Within r2SCAN+rVV10, NbV4Ni (F-43m) is found to have an atomic volume of 13.8 Å3/atom. Pb4S3Te (C2/m) (+0.75% uniaxial strain along [100]) was studied in r2SCAN meta-GGA, where its atomic volume equals 28.6 Å3/atom. Within r2SCAN+D3(BJ)+SOC, LuTaS4 (P2/m) is found to have an atomic volume of 22.1 Å3/atom. Within SevenNet-0 (machine-learned potential), Sr2Pd4ZnGe3 (P-4m2) is found to have an atomic volume of 20.2 Å3/atom. Within PET-MAD-S 1.6 (machine-learned potential), Mg6Pd8SbAs (P2/m) (+0.5% biaxial strain in the (001) plane) is found to have an atomic volume of 16.1 Å3/atom. Within r2SCAN meta-GGA, orthorhombic Ni3AgCuGa3 (Pmm2, orthorhombic) (at 8 GPa) is found to have an atomic volume of 12.4 Å3/atom. Within r2SCAN meta-GGA, tetragonal CaInAlSe4 (I-4, tetragonal) (-1% biaxial strain in the (100) plane) is found to have an atomic volume of 28.9 Å3/atom. tetragonal SnCd3Se4 (I4/mmm, tetragonal) (-1% biaxial strain in the (001) plane) was studied in PET-MAD-S 1.6 (machine-learned potential), where its atomic volume equals 23.6 Å3/atom. Within GGA-PBEsol, orthorhombic AgCNS is found to have an atomic volume of 19.6 Å3/atom. In experiments on it, the volume is 20.16 Å³/atom (diffraction). AmO2 (Fm-3m) was studied in HSE12, where its atomic volume equals 12.9 Å3/atom. When it is measured, the volume is 12.95 Å³/atom (diffraction). Within EAM (force field), Pd5Au (Cmmm) is found to have an atomic volume of 15.1 Å3/atom. Within GGA-PBEsol, WPtCu (I4mm) is found to have an atomic volume of 14.0 Å3/atom. Hf2ZrMo3N6 (P-62m) was studied in GGA-PBEsol, where its atomic volume equals 10.8 Å3/atom. rhombohedral TaV2MoO6 (R3, rhombohedral) (+0.8% biaxial strain in the (0001) plane) was studied in GGA-PBEsol (remark: doubtful), where its atomic volume equals 10.3 Å3/atom. orthorhombic Hf3GeN (Cmcm, orthorhombic) was studied in r2SCAN meta-GGA, where its atomic volume equals 16.0 Å3/atom. Within MACE-MPA-0 (machine-learned potential), cubic Co7Cu (Fm-3m, cubic) is found to have an atomic volume of 11.0 Å3/atom. Within GGA-PBEsol, tetragonal Zr4NiCu (I422, tetragonal) is found to have an atomic volume of 18.0 Å3/atom. Within HSE06 hybrid DFT, orthorhombic BaAl2B2O7 (Cmcm, orthorhombic) is found to have an atomic volume of 12.0 Å3/atom. CoNi3Si2 (P-6m2) was studied in GGA-PBEsol, where its atomic volume equals 10.6 Å3/atom. Within HSE06 hybrid DFT, monoclinic CaFeOSe (P2_1, monoclinic) is found to have an atomic volume of 19.3 Å3/atom. Within HSE06 hybrid DFT, orthorhombic Pb3STe2 (Immm, orthorhombic) (+3% biaxial strain in the (010) plane) is found to have an atomic volume of 33.6 Å3/atom. Within GGA-PBEsol, ZrTa3Si2 (Fmm2) is found to have an atomic volume of 16.5 Å3/atom. monoclinic AgNbS3 (P2_1/m, monoclinic) was studied in rev-vdW-DF2, where its atomic volume equals 19.9 Å3/atom. Within r2SCAN meta-GGA, trigonal niobium subcarbide (P-3m1, trigonal) is found to have an atomic volume of 14.1 Å3/atom. YZnPb (P63/mmc) was studied in GGA-PBEsol, where its atomic volume equals 23.3 Å3/atom. Within GGA-PBEsol, Ta5Nb3 (P4/mmm) (+1.5% biaxial strain in the (001) plane) is found to have an atomic volume of 17.8 Å3/atom. Within SevenNet-l3i5 (machine-learned potential), hexagonal Ni7Ge (P-6m2, hexagonal) (+1.2% biaxial strain in the (0001) plane) is found to have an atomic volume of 11.3 Å3/atom. Within rev-vdW-DF2, rhombohedral Sn5Se6 (R-3m, rhombohedral) (-1% biaxial strain in the (0001) plane) is found to have an atomic volume of 26.7 Å3/atom. tetragonal Sr2LiAl7 (P-4m2, tetragonal) was studied in GGA-PBEsol, where its atomic volume equals 21.9 Å3/atom. trigonal CdTiTeO6 (P-31c, trigonal) was studied in SevenNet-l3i5 (machine-learned potential), where its atomic volume equals 12.9 Å3/atom. monoclinic Ni3PdSn3 (Cm, monoclinic) was studied in GGA-PBEsol, where its atomic volume equals 16.3 Å3/atom. Within GGA-PBEsol, monoclinic HfZrSn2S8 (C2/m, monoclinic) (+2.4% biaxial strain in the (001) plane) is found to have an atomic volume of 23.8 Å3/atom.